Simulation summary

Q: What does r²SCAN0 give for BaV2O5(SeO3) [Pnma] (on the r2SCAN structure)?
A: The calculated band gap is 4.2 eV.
In experiments on it, the band gap is 2.13 eV (powder, UV-vis diffuse reflectance).

Task: estimate the PBE0 result for Bi12TiO20 [I23] (on the r2SCAN structure).
Answer: calculated band gap 4.2 eV
In experiments on it, the band gap is 3.1 eV (sillenite, single crystal).

Task: estimate the HSE06, corrected for spin-orbit coupling result for Cd2SrSb2 [P-3m1, No. 164].
Answer: calculated band gap 0.3 eV

Task: estimate the HSE06+D3 result for CrCl2 [Pnnm, No. 58] (remark: D3 may have made this false).
Answer: calculated band gap 3.5 eV

Task: estimate the PBE0 result for Bi3O4Cl [C2/c, No. 15].
Answer: calculated band gap 4.4 eV
As measured, it has a band gap of 2.79 eV (powder, indirect).

Q: What does HISS give for Nb2Cs3AsSe11 [Cc, No. 9] (structure from r2SCAN with the rVV10 vdW correction)?
A: The calculated band gap is 2.2 eV.

Task: estimate the B3LYP result for spinel Sn3N4 [Fd-3m, No. 227] (with r2SCAN cell and atomic positions).
Answer: calculated band gap 1.9 eV
Experiment gives Sn3N4 (Fd-3m) a band gap of 1.55 eV (γ, spinel).

Task: estimate the B3LYP result for orthorhombic perovskite ZrSrO3 [Pnma, No. 62].
Answer: calculated band gap 5.6 eV